ditantalum pentoxide in Cm / r2SCAN meta-GGA / average volume per atom: 12.8 Å³/atom; vs measured: Ta2O5 (Pmmm): volume 12.73 Å³/atom (diffraction)
Cs3Ag(SeO4)2 in P-3m1 / r2SCAN meta-GGA / ab-plane effective electron mass: 0.45 m0 / c-axis electron effective mass: 0.75 m0